DFT results

Compound, Space group, Theory, E_f [eV per atom], experiment
NiTh₂N₃, Immm, r2SCAN, -1.44, -
inverse perovskite lithium barium hydride, -, rev-vdW-DF2, -0.60, -
MoPSe₂, P-3m1, r2SCAN+D4, -0.56, -
Cd₃O₂S, Cmcm, HSE06, -0.87, -
LiCuO, Cmme, HSE06, -1.20, "LiCuO (I4/mmm): formation enthalpy = -391.1 kJ/mol (powder, 298 K, HCl solution calorimetry at room temperature)"
CsKTa₂S₆, P1, r2SCAN, -1.34, -
NiZnAl₂, Fm-3m, r2SCAN, -0.20, -
CaAlSn, P3m1, r2SCAN, -0.41, -
MgTi₄C₂S, P-6m2, r2SCAN, -0.98, -
Tl₂PbInCl₅, C2, optB86b-vdW, -1.10, -
BaAl₂, P6/mmm, r2SCAN, -0.26, -
KNi2Se2, I4/mmm, r2SCAN+rVV10, -0.63, -